Computed values

We ran PBEsol on Ca2Mg2Ag3AuZn2 in C2 and found that its atomic volume is 20.7 Å³ per atom. We ran GW (G₀W₀@r²SCAN) on KIrS$_{2}$ in P3m1 and found that its calculated band-gap energy is 1.89 eV. We ran r2SCAN on KNaAg2C4N4 in P2/m (at 2 GPa) and found that its calculated band-gap energy is 3.02 eV. When FeCu2Pt in P4/mmm is calculated with LDA, the magnetic moment per atom is 0.85 μB per atom. We ran rigid-ion Morse (force field) on Zn$_{2}$SiO$_{4}$ in I$\bar{4}$2m (+0.5% [001] uniaxial strain) and found that its atomic volume is 12.3 Å³ per atom. When unstrained Zn2SiO4 (R-3) is measured, the volume is 12.42 Å³/atom (diffraction). We ran SCAN on ZrAl$_{2}$ in P6/mmm (-3% [1$\bar{1}$00] uniaxial strain) and found that its atomic volume is 17.7 Å³ per atom. When Mg$_{2}$HgPb in Fm$\bar{3}$m is calculated with vdW-DF2, the atomic volume is 26.2 Å³ per atom. When Pd$_{4}$Se in P$\bar{4}$2$_{1}$c (-3% (001) biaxial strain) is calculated with HSE06, the atomic volume is 15.4 Å³ per atom.